Calculated properties

Crystal  Symmetry  Case  expt.  Functional  Remark  Result
Ag  -  -  -  SCAN  doubtful  mean Fermi velocity ⟨v<sub>F</sub>⟩ 14.76 10⁵ m/s
SbSe<sub>3</sub>  No. 123  +1.8% shear, axes [001] and [100]  -  PBEsol+D3+SOC  doubtful  mean Fermi velocity ⟨v<sub>F</sub>⟩ 10.35 10⁵ m/s
β-MgPd<sub>3</sub>  -  -  -  r2SCAN meta-GGA  doubtful  mean Fermi velocity ⟨v<sub>F</sub>⟩ 3.328 10⁵ m/s
L12 Mg<sub>3</sub>Sn  -  -  -  DFT (PBEsol)  doubtful  mean Fermi velocity ⟨v<sub>F</sub>⟩ 11.26 10⁵ m/s
TlHg<sub>3</sub>  No. 221  -  -  r2SCAN meta-GGA  doubtful  mean Fermi velocity ⟨v<sub>F</sub>⟩ 12.13 10⁵ m/s
L12 Ni3Ge  Pm-3m  at 4 GPa  -  AM05  -  mean Fermi velocity ⟨v<sub>F</sub>⟩ 1.636 10⁵ m/s
CoNiSnSi  No. 99  biaxial ε<sub>∥</sub> = -1.5%, (001) plane  -  AM05  -  mean Fermi velocity ⟨v<sub>F</sub>⟩ 3.421 10⁵ m/s; ΔE vs. the undeformed cell 2.330 meV per atom; mean biaxial stress (tension positive) -1.733 GPa
TiS<sub>2</sub>  No. 164  biaxial ε<sub>∥</sub> = +1.5%, (0001) plane  -  PBE+D3(BJ)  -  mean Fermi velocity ⟨v<sub>F</sub>⟩ 2.997 10⁵ m/s; ΔE vs. the undeformed cell 3.724 meV per atom; mean biaxial stress (tension positive) 2.447 GPa
TiVMnFe  No. 99  -  -  LAK  -  mean Fermi velocity ⟨v<sub>F</sub>⟩ 4.411 10⁵ m/s
Co<sub>2</sub>FeAl  No. 225  -  CoFe0.5Al0.5 (Pm-3m): ordered moment 2.68 μB (film, 10 nm, for Fe, 300 K, XMCD sum rules)  DFT (PBE)  -  mean Fermi velocity ⟨v<sub>F</sub>⟩ 6.424 10⁵ m/s; largest local magnetic moment (spin contribution) 2.742 μ_B
ZrN  No. 194  under uniaxial strain of -0.5% in the [0001] direction  -  r2SCAN meta-GGA  doubtful  mean Fermi velocity ⟨v<sub>F</sub>⟩ 4.691 10⁵ m/s
NiCu  No. 166  in the TiCu lattice  -  WC  -  mean Fermi velocity ⟨v<sub>F</sub>⟩ 2.480 10⁵ m/s; spin polarization around the Fermi energy -58.55 %; largest local magnetic moment (spin contribution) 0.426 μ_B